[BLYP] Nb1 O6 Sr2 Ti1 [I4/m], Y on the Sr site (Y_Sr), dopant: Y, 25%: electronic density of states near the Fermi level (within about 0.4 eV) = 0.318 states/eV per atom
[PET-OMAD-S (machine-learned potential)] β-tungsten monoboride, neutral C interstitial (C_i), 28-atom simulation cell, W-rich chemical potentials: ΔEf = 4.01 eV
[vdW-DF2] ordered MnS0.5Se0.5(11-20) slab [P3m1], 8.0 Å thick layer (remark: not the ground state; doubtful: it includes the strain energy of another functional's geometry): surface energy γ = 0.55 J/m²
[PBE] magnesium monoxide (MgO) [I4/mmm], P on the O site (P_O), biaxial ε∥ = +0.8% on (001), doping level 1/27: M_tot per cell = 1 μ_B, max. atomic spin moment ms = 0.314 μ_B
[PBEsol] vanadium metal (V) [Im-3m]: mean atomic volume = 12.9 Å3/atom [expt.: volume 13.89 Å³/atom (diffraction)]
[PBEsol] Hg4ZnS5 [R3m], (11-20) surface, 8.3 Å film (remark: doubtful: it includes the strain energy of another functional's geometry): surface energy γ = 0.23 J/m²
[MACE-MPA-0 (machine-learned potential)] Ga2AlAs2Sb [P3m1], (11-20) surface, 8.2 Å film: surface energy γ = 0.49 J/m²
[PBEsol] Na6TlBi [R-3m], neutral Na vacancy (next to 1 Bi, 10 Na and 3 Tl), 32-atom cell: electronic density of states near the Fermi level (within about 0.4 eV) = 0.415 states/eV per atom
[r²SCAN] Mg1 Sc7 [P-6m2]: lattice parameter a = 6.589 Å, cell length c = 5.268 Å
[PBE] scandium(III) nitride (ScN) [R-3m], O on the N site (O_N), +2% equibiaxial strain parallel to (111), O doping level 12.5%: lattice parameter a = 3.259 Å, cell length c = 7.716 Å, average distance from the dopant site to its 6 nearest neighbors = 2.310 Å, per-atom volume change ΔV/V0 = -0.315 %
[LDA] hcp elemental iron(0001) slab, 9.5 Å thick layer (remark: doubtful): electronic density of states near the Fermi level (within about 0.2 eV) = 1.597 states/eV per atom
[r²SCAN] barium tellurite (BaTeO3) [P21/m], (001)-oriented surface, 13.5 Å thick layer: IP = 5.33 eV
[LDA] NbCrN [P4/nmm]: electronic density of states near the Fermi level (within about 0.4 eV) = 0.405 states/eV per atom
[r2SCAN+rVV10] S1 Te1 W1 [R3m], 2D sheet, 1-layer-thick film (remark: doubtful): IP = 5.99 eV
[PET-OMAD-S (machine-learned potential)] Mg4CdS5 [I-4m2]: bulk modulus K = 57 GPa
[TPSS] ordered AlP0.6As0.4 [I-4m2]: calculated max. energy gap near EF = 1.506 eV, calculated energy of the lowest unoccupied state relative to the highest occupied state = 1.506 eV